Q: What does HSE06 give for Pb5STe2Se2 [Imm2]?
A: The average volume per atom is 31.0 Å³/atom.

When Ti2Sn (P63/mmc) is measured, the volume is 17.81 Å³/atom (diffraction).
Q: What does PBEsol give for Ti2Sn [Cmcm]?
A: The average volume per atom is 17.8 Å³/atom.